Calculated properties

At the DFT (PBE) level, cubic Ti3ScN4 (space group Pm-3m) (-1% (001) biaxial strain) shows a density of 5.165 g cm⁻³, a mean nearest-neighbour distance of 2.132 Å, a shortest bond length from N to its first coordination sphere of 2.132 Å, a largest N–ligand distance in the first coordination shell of 2.163 Å and a strain component in the direction normal to (001) of 0.422 %. According to DFT (PBE), rhombohedral Pb2NaCsF6 (space group R3) has a calculated band-gap energy of 3.77 eV. According to HSE06@PBE, tetragonal SnMg2SiN4 (space group I-4) (uniaxial strain ∥ [100]: +1.5%) has a calculated smallest valence-to-conduction band gap at the same k-point of 3.782 eV. At the MACE-MPA-0 (machine-learned potential) level, orthorhombic Zr2Hf3CN4 (space group Immm) shows a cell volume per atom of 12.0 A^3/atom. At the SevenNet-l3i5 (machine-learned potential) level, orthorhombic Ni2FeMn (space group Pmmm) shows a GH of 64.31 GPa and an E_VRH of 167.5 GPa. According to DFT (PBEsol), hcp hafnium (space group P63/mmc) has a cell volume per atom of 21.6 A^3/atom. When it is measured, the volume is 22.38 Å³/atom (diffraction). At the DFT (PBE) level, Rb4PtPdF12 (space group R-3m) (at 1.5 GPa) shows a relative change in volume ΔV/V0 of -7.537 %. At the GLLB-SC level, orthorhombic ZrGe3O8 (space group C222) (-1% (100) biaxial strain) shows a calculated smallest valence-to-conduction band gap at the same k-point of 4.816 eV. At the PBE+D3(BJ) level, NbRe3S6Se2 (space group P3m1) shows a ΔEf of -0.52 eV per atom. According to DFT (PBE), tetragonal GeSi11 (space group P-4m2) has a direction-averaged hole mass mh (harmonic mean) of 0.209 m₀. At the SevenNet-l3i5 (machine-learned potential) level, orthorhombic InBPSb (space group Pmm2) shows a ΔEf of 0.04 eV per atom. According to PET-OMAD-S (machine-learned potential), tetragonal Pt6GeSb (space group I4mm) has a lowest optical phonon frequency at Γ (imaginary shown as negative) of 41.46 cm⁻¹. At the rSCAN level, NaLaTi2O6 (space group Amm2) (remark: doubtful) shows an electron band mass of 0.67 m₀. At the DFT (PBE) level, orthorhombic Co2MoTi3 (space group Fmm2) shows a cell volume per atom of 14.4 A^3/atom. At the DFT-LDA level, a 2D sheet of vanadium disulfide (-1.5% in-plane uniaxial strain perpendicular to the shortest lattice vector) shows a density of electronic states g(E) within roughly 0.2 eV on either side of the Fermi level of 0.776 states/eV per atom, a spin polarization P close to the Fermi level of -11.78 % and a highest spin magnetic moment among all atomic sites of 0.512 Bohr magnetons. At the vdW-DF-cx level, a sheet of Ba2SnGeS4 (remark: doubtful) shows an electron affinity χ of 1.87 eV.